With LDA (VWN), we obtain for LuRu₅ [P6/mmm] a magnetization M of 0.00 μ_B/atom.
With PBE+U, we obtain for PbV2SnO7 [Ima2] an atomic volume of 12.5 Å3/atom.
With SevenNet-0 (machine-learned potential), we obtain for ScGaZnO₄ [Imma] a formation energy from the elements of -2.35 eV/atom.
With LDA, we obtain for Co₃Pd [R-3m] an electronic DOS in a window of about ±0.2 eV centered on the Fermi energy of 1.145 states/eV per atom, a mean Fermi speed of 2.929 10⁵ m/s, a spin polarization around the Fermi energy of -69.43 % and a highest spin magnetic moment among all atomic sites of 1.689 μB.
Calculations on Cu₃Au₃Sn₂ [P-6m2] with optB86b-vdW yield a calculated electronic band gap of 0.00 eV.
With LDA, we obtain for calcite-type FeBO₃ a magnetization M of 0.00 μ_B/atom.
With PBEsol, we obtain for monoclinic NaOH an atomic volume of 10.5 Å3/atom. Experimentally, it has a volume of 10.98 Å³/atom (diffraction).
Calculations on AlBNP [P3m1] with PBE yield a VRH shear modulus G of 118.1 GPa, a Hill Young's modulus E_H of 285.1 GPa, a c11 of 362.1 GPa, a c12 of 74.70 GPa and a c13 of 50.98 GPa.